Calculated properties

We ran DFT-r2SCAN on cubic GaZnScCa in F-43m and found that its lattice constant a is 6.957 Å, its density is 4.343 g/cm³ and its mean distance to the nearest neighbour is 3.012 Å.
We ran DD-r2SCANH on cubic ZrS2 in Fd-3m and found that its calculated band gap is 1.44 eV. Experimentally, ZrS2 (P-3m1) has a band gap of 1.68 eV (n-type).
When rock-salt InAs in Fm-3m (-3% uniaxial strain along [110]) is calculated with OFR2, the volume is 22.3 Å³ per atom. Measurements on unstrained InAs (F-43m) find a volume of 27.79 Å³/atom (diffraction).
When rhombohedral SnGe5Si2 in R3m is calculated with DFT-PBEsol, the density of states within about 0.2 eV of the Fermi level is 0.029 states/eV per atom.
When hexagonal Mo3ReSe8 in P-6m2 is calculated with HSE06+D3(BJ), the calculated band gap is 0.00 eV.
When Ca3BPO3 in P63/mmc is calculated with DFT-PBEsol, the long-wavelength refractive index (mean over directions) is 2.252 and the birefringence (extraordinary less ordinary index) is -0.132.
We ran rSCAN on tetragonal Mg4CsP3 in P4/mmm and found that its electron effective mass is 0.36 electron masses.
We ran GAM on YTi2TaO8 in I-4m2 and found that its hole mass (harmonic mean over directions) is 4.568 m_e.
We ran DFT (LDA) on tetragonal AlPt2Mo in P4/mmm (remark: without LO-TO splitting) and found that its highest zone-center phonon is 346 cm⁻¹.
We ran DFT-HSE06 on orthorhombic ZnPtTi in Cmcm and found that its lowest optical phonon at the zone centre (negative if imaginary) is 64.09 cm⁻¹.
When Mg2Hg4SeS5 in Cm is calculated with PET-OMAD-S (machine-learned potential), the shear modulus (Hill average) is 14.24 GPa, the Young's modulus (Hill average) is 39.37 GPa, the highest zone-centre vibration of the computed cell is 342.1 cm⁻¹, the energy of mixing from MgHg2S3 and MgHg2Se3 in the Cmc21 structure is 7.262 meV/atom, the Poisson's ratio (Hill average) is 0.382 and the longitudinal speed of sound in a polycrystal is 3.509 km/s.
When rhombohedral Li2NaAs in R3m is calculated with mBJ+SOC, the calculated smallest direct gap is 1.376 eV.
When orthorhombic Ru5Si in Cmmm is calculated with vdW-DF-cx, the density of states within about 0.2 eV of the Fermi level is 1.021 states/eV per atom.
We ran DFT-r2SCAN on orthorhombic NbTa2B4 in Immm (on the lattice of Ta2VB4) and found that its density of states within about 0.2 eV of the Fermi level is 0.244 states/eV per atom.
When tetragonal VSb2 in I4/mcm (-3% biaxial strain in the (110) plane) is calculated with DFT (LDA), the volume is 18.4 Å³ per atom. When unstrained VSb2 (I4/mcm) is measured, the volume is 20.18 Å³/atom (293 K, diffraction).
We ran WC on trigonal B3N2As in P3m1 and found that its density of states within about 0.2 eV of the Fermi level is 0.083 states/eV per atom.